First-principles data

* cubic Ba₂SrSO₆ [No. 225]: WC (remark: doubtful: it includes the strain energy of another functional's geometry) formation energy from the elements -2.26 eV atom⁻¹
* cubic Hf₄Co₇Ge₆ [No. 229], under 5 GPa pressure: PBEsol theoretical energy gap 0.00 eV
* cubic MnGa₄ [No. 229]: PBEsol volume per atom 16.7 Å³/atom
* trigonal Pb₂MgS₂Se [No. 164], +1% (0001) biaxial strain: rev-vdW-DF2 strain energy per atom 1.377 meV atom⁻¹, mean biaxial stress (tension positive) 0.872 GPa
* orthorhombic InAl₂ [No. 71]: PET-MAD-S 1.6 (machine-learned potential) formation energy from the elements 0.15 eV atom⁻¹
* orthorhombic ordered Si₀.₅Ge₀.₅ [No. 51], -1.2% (100) biaxial strain: Tersoff (force field) (remark: without LO-TO splitting) top zone-centre optical mode 519 cm⁻¹; vs measured: Si0.5Ge0.5 (diamond-type random alloy, Fd-3m): highest zone-centre phonon 490 cm⁻¹ (film, 300 K, Raman scattering)
* monoclinic Na₂V₆O₁₅ [No. 8]: PBE+U magnetic moment per atom 0.09 μB/atom
* orthorhombic Y₂CoZn₄Pb₄ [No. 25], +2% (010) biaxial strain: PET-OMat-S (machine-learned potential) strain energy per atom 4.336 meV atom⁻¹, mean biaxial stress (tension positive) 1.453 GPa
* Al2Ge4O11 [P-1]: r2SCAN+rVV10 (remark: doubtful: it includes the strain energy of another functional's geometry) formation energy from the elements -2.22 eV atom⁻¹
* tetragonal Mg₂CdSn₂S₅ [No. 139]: PBE D_calc 4.303 g/cm3, mean NN distance 2.651 Å, a-axis lattice constant 3.925 Å, cell length c 27.99 Å, average Cd-site bond length (6 nearest neighbors) 2.880 Å
* hexagonal ZrTaAlC [No. 186]: LDA volume per atom 15.1 Å³/atom
* orthorhombic chromium trioxide (CrO₃) [No. 40], +1.5% axial strain in the [001] direction: LDA volume per atom 13.2 Å³/atom; vs measured: unstrained CrO3 (Ama2): volume 14.71 Å³/atom (diffraction)